Simulation summary

* bismuthinite (bismuth sulphide) in No. 62, on the r2SCAN+rVV10 structure: mBJ calculated band gap 1.94 eV [lab value: band gap = 1.3 eV (298 K)]
* chromium heminitride in No. 162: vdW-DF2 spin moment of Cr 1.34 μB
* orthorhombic trichromium dicarbide: vdW-DF2 lattice constant a 5.600 Å, lattice constant b 2.845 Å, lattice constant c 11.653 Å [lab value: a = 5.533, b = 2.829, c = 11.472 Å (diffraction, on the paper's own axes)]
* diplatinum silicide in No. 139: vdW-DF3-opt2 lattice constant a 3.952 Å, lattice constant c 5.986 Å [lab value: a = 3.933, c = 5.91 Å (tetragonal)]
* Ga4SnS7 in No. 7: revPBE+D3 (remark: D3 may have made this false) lattice constant a 7.251 Å, lattice constant b 6.287 Å, lattice constant c 12.327 Å, cell angle β 106.13 degrees [lab value: a = 7.269, b = 6.361, c = 12.408 Å (293 K, X-ray diffraction, on the paper's own axes)]
* orthorhombic calcium metastannate: r²SCAN+D4 formation energy -2.55 eV/atom
* Co2FeSi in No. 225: RPBE volume 11.4 Å³/atom
* ε-cobalt monosilicide: r²SCAN elastic constant C44 136 GPa, elastic constant C66 136 GPa [lab value: C44 = 115.9 GPa (single crystal, 300 K)]